Computed values

Cu2MgMn3O8 in No. 212 | r²SCAN+U | copper electric field gradient (V_zz): 2.51 ×10²¹ V/m² | copper electric field gradient (EFG) asymmetry parameter: 0.00 | Cu quadrupolar coupling magnitude: 13.4 MHz | highest Cu NQR frequency: 6.68 MHz | magnesium electric field gradient (V_zz): -1.33 ×10²¹ V/m² | magnesium electric field gradient (EFG) asymmetry parameter: 0.00
Ag4ScSn in No. 191 | r2SCAN | tin electric field gradient (V_zz): -30.1 ×10²¹ V/m² | tin electric field gradient (EFG) asymmetry parameter: 0.00
Ga12InY4 in No. 229 | r2SCAN | yttrium electric field gradient (V_zz): 5.91 ×10²¹ V/m² | yttrium electric field gradient (EFG) asymmetry parameter: 0.00 | indium electric field gradient (V_zz): 0.00 ×10²¹ V/m²
Ta4ZnC2As in P-6m2 | r2SCAN | zinc electric field gradient (V_zz): -8.87 ×10²¹ V/m² | zinc electric field gradient (EFG) asymmetry parameter: 0.00 | Zn quadrupolar coupling magnitude: 26.2 MHz | highest Zn NQR frequency: 7.85 MHz | carbon electric field gradient (V_zz): 0.16 ×10²¹ V/m² | carbon electric field gradient (EFG) asymmetry parameter: 0.00
CaY5 in No. 189 | r2SCAN | calcium electric field gradient (V_zz): 0.45 ×10²¹ V/m² | calcium electric field gradient (EFG) asymmetry parameter: 0.00 | Ca quadrupolar coupling magnitude: 0.447 MHz | highest Ca NQR frequency: 0.096 MHz
Cu2InY in No. 194 | r2SCAN | indium electric field gradient (V_zz): 16.9 ×10²¹ V/m² | indium electric field gradient (EFG) asymmetry parameter: 0.00 | In quadrupolar coupling magnitude: 316 MHz | highest In NQR frequency: 52.6 MHz
monazite-type strontium chromate(VI) | r2SCAN | strontium electric field gradient (V_zz): 5.27 ×10²¹ V/m² | strontium electric field gradient (EFG) asymmetry parameter: 0.30 | Sr quadrupolar coupling magnitude: 38.8 MHz | highest Sr NQR frequency: 6.43 MHz | chromium electric field gradient (V_zz): 1.57 ×10²¹ V/m² | chromium electric field gradient (EFG) asymmetry parameter: 0.93; vs lab value: field gradient asymmetry = 0.33 (for Sr, by nuclear magnetic resonance), quadrupole coupling = 35 MHz (for Sr, for ⁸⁷Sr, by nuclear magnetic resonance)
GaLa3Sn6 in No. 65 | r2SCAN | gallium electric field gradient (V_zz): 5.51 ×10²¹ V/m² | gallium electric field gradient (EFG) asymmetry parameter: 0.06 | Ga quadrupolar coupling magnitude: 22.8 MHz | highest Ga NQR frequency: 11.4 MHz
CuNa3Sb3 in No. 12 | r²SCAN+rVV10 | copper electric field gradient (V_zz): 1.32 ×10²¹ V/m² | copper electric field gradient (EFG) asymmetry parameter: 0.99 | Cu quadrupolar coupling magnitude: 7.01 MHz | highest Cu NQR frequency: 4.04 MHz
SnTeSe4 in C2/m | r²SCAN+rVV10 | tin electric field gradient (V_zz): 0.40 ×10²¹ V/m² | tin electric field gradient (EFG) asymmetry parameter: 0.74 | tellurium electric field gradient (V_zz): 2.55 ×10²¹ V/m² | tellurium electric field gradient (EFG) asymmetry parameter: 0.75
H8P4Si in No. 14 | r²SCAN+rVV10 | silicon electric field gradient (V_zz): 0.57 ×10²¹ V/m² | silicon electric field gradient (EFG) asymmetry parameter: 0.39
CmIr3P in No. 107 | r2SCAN | phosphorus electric field gradient (V_zz): -3.90 ×10²¹ V/m² | phosphorus electric field gradient (EFG) asymmetry parameter: 0.00
I6K3LiTl2 in No. 12 | r²SCAN+rVV10 | lithium electric field gradient (V_zz): 0.00 ×10²¹ V/m² | thallium electric field gradient (V_zz): 2.36 ×10²¹ V/m² | thallium electric field gradient (EFG) asymmetry parameter: 0.11
AcKS4Sn in No. 11 | r²SCAN+rVV10 | tin electric field gradient (V_zz): -6.64 ×10²¹ V/m² | tin electric field gradient (EFG) asymmetry parameter: 0.14
Ga4SrY in No. 119 | r2SCAN | strontium electric field gradient (V_zz): -0.69 ×10²¹ V/m² | strontium electric field gradient (EFG) asymmetry parameter: 0.00 | Sr quadrupolar coupling magnitude: 5.08 MHz | highest Sr NQR frequency: 0.847 MHz | yttrium electric field gradient (V_zz): -1.40 ×10²¹ V/m² | yttrium electric field gradient (EFG) asymmetry parameter: 0.00
Bi3Se8TiTl3 in No. 166 | r²SCAN+rVV10 | thallium electric field gradient (V_zz): -8.95 ×10²¹ V/m² | thallium electric field gradient (EFG) asymmetry parameter: 0.65 | bismuth electric field gradient (V_zz): -4.76 ×10²¹ V/m² | bismuth electric field gradient (EFG) asymmetry parameter: 0.40 | Bi quadrupolar coupling magnitude: 48.6 MHz | highest Bi NQR frequency: 7.99 MHz